Computed values

Formula; Symmetry; Case; experiment; Theory; Remark; top zone-centre optical mode [cm^-1]
wurtzite GaAs; P63mc; -2% biaxial strain in the (10-10) plane; GaAs (P63mc): highest zone-centre phonon 267 cm⁻¹ (nanostructure, Raman scattering at room temperature); PBEsol+D3; without LO-TO splitting; 284
tetragonal niobium phosphide (NbP); I4_1md; -; highest zone-centre phonon 389.2 cm⁻¹ (non-centrosymmetric body-centred tetragonal (NbAs type), single crystal, 300 K, polarized micro-Raman); PBEsol; without LO-TO splitting; 390
rhombohedral lithium hexafluoroantimonate (LiSbF6); R-3; -; -; SevenNet-l3i5 (machine-learned potential); without LO-TO splitting; 634
trigonal Cd2SeTe; P3m1; pressurized to 4 GPa; -; PET-OMAD-S (machine-learned potential); without LO-TO splitting; 199
trigonal lanthanum scandate (LaScO3); P3m1; -; -; SevenNet-0 (machine-learned potential); without LO-TO splitting; 589
orthorhombic PdNi3; Cmmm; -; -; PBE; without LO-TO splitting; 280
rhombohedral YGaN2; R-3m; -; -; PET-OMAD-S+D3(BJ) (machine-learned potential); without LO-TO splitting; 588
orthorhombic Hf2Zr2CN3; Imm2; -; -; PET-OMAD-S (machine-learned potential); without LO-TO splitting; 602
rhombohedral AlGaMgO4; R3m; -; -; PBEsol; without LO-TO splitting; 706
lead selenide (PbSe); -; free-standing 2D crystal, biaxial in-plane strain ε = +1%; -; PBEsol; without LO-TO splitting; 176
BaSrFeH6; F-43m; on the lattice of BaCaFeH6; -; PBEsol; without LO-TO splitting; 1663
B1 silicon carbide; -; -; SiC (3-layer polytype, F-43m): highest zone-centre phonon 795 cm⁻¹ (Raman); r²SCAN; without LO-TO splitting; 393
cubic strontium stannate (SrSnO3); Pm-3m; fixed SrTiO3 cell; -; MACE-MPA-0+D3(BJ) (machine-learned potential); without LO-TO splitting; 886
MgAg2Cd; Fm-3m; -; -; PBE; without LO-TO splitting; 197
orthorhombic Ge3Si5; Amm2; under biaxial strain of -1% in the (100) plane; -; SevenNet-0 (machine-learned potential); without LO-TO splitting; 386
orthorhombic HgCdSeTe; Pmm2; -; -; PET-OMat-S (machine-learned potential); without LO-TO splitting; 156